K3NaAu2P2 (P21/m, #11) was studied in r2SCAN+rVV10, where its lowest optical vibration at Γ equals 29 cm⁻¹ and its highest vibration at Γ, with the longitudinal shift equals 336 cm⁻¹.
When Mg2NiH4 (C2/m) is measured, the volume is 9.81 Å³/atom (diffraction). magnesium nickel hydride (C2/c, #15) was studied in r2SCAN+rVV10, where its volume equals 9.4 Å³ per atom.
Within r2SCAN+rVV10, CsInO2 (I-42d, #122) is found to have a formation energy of -1.73 eV per atom.
Cs4ThO4 (C2/m, #12) was studied in r2SCAN meta-GGA, where its formation energy equals -2.19 eV per atom.